PET-OMAD-S (machine-learned potential) run on SrMoO₄ in I4₁/amd finished: volume per atom = 16.6 Å3/atom; vs measured: SrMoO4 (I41/a): volume 14.64 Å³/atom (298 K, diffraction)
HSE run on Sr₄MgO₅ in I4/mmm finished: calculated density = 4.734 g/cm³, average nearest-neighbor distance = 2.343 Å, cell length a = 3.583 Å, c lattice constant = 24.85 Å, mean distance between the oxygen site and the 6 closest atoms = 2.519 Å
EAM (force field) run on NiCu₁₀Al₃ in P3m1 finished: Hill shear modulus = 22.26 GPa, Young's modulus E in the Hill approximation = 61.32 GPa, elastic constant C11 = 110.0 GPa, elastic constant C12 = 77.51 GPa, elastic constant C13 = 52.85 GPa, elastic constant C33 = 165.7 GPa
r²SCAN run on MgLaYO4 in Aem2 finished: calculated min. direct gap = 4.358 eV